{"compound": "CoFeGe2Lu", "space_group": "I-4m2", "method": "DFT (r2SCAN)", "largest atomic moment [μB]": 2.80, "magnetisation [T]": 0.63, "size of the spin polarisation at Fermi level [%]": 28, "lead of parallel spins over the best other order [meV per magnetic atom]": 5.8}
{"compound": "crystal of CuI grown at anion share 0.86 and a temperature of 280 °C, with lithium doping of 10^15.1 per cm³", "method": "HSE (33% exact exchange) defect energies in mass action", "log10 of the holes per cm³": 20.36, "log10 of the compensating charge per cm³": 12.33, "log10 of the solubility per cm³": 20.55, "supersaturation [eV]": -0.598}
{"compound": "ThNCl", "space_group": "R-3m", "method": "r2SCAN+rVV10", "calculated band gap [eV]": 2.34, "measured": "ThNCl (P4/nmm): band gap = 3.79 eV (UV-vis diffuse reflectance)"}
{"compound": "AgPb4O4Cl", "space_group": "P4/n", "method": "r2SCAN+rVV10", "formation energy [eV/atom]": -1.16}